First-principles data

When VCrB<sub>4</sub> (Pmmm, no. 47) is calculated with r²SCAN, the calculated energy gap is 0.00 eV.

We ran r²SCAN on LiBeP (P6<sub>3</sub>/mmc, no. 194) and found that its mean atomic volume is 14.0 Å^3/atom. When LiBeP (P4/nmm) is measured, the volume is 13.15 Å³/atom (diffraction).

We ran r²SCAN on PbZn<sub>4</sub>Se<sub>5</sub> (Imm2, no. 44) and found that its calculated E<sub>g</sub>^dir is 1.848 eV.

We ran r²SCAN on Cs<sub>2</sub>NaMoF<sub>6</sub> (Fm-3m, no. 225) and found that its net spin moment is 0.30 μB per atom.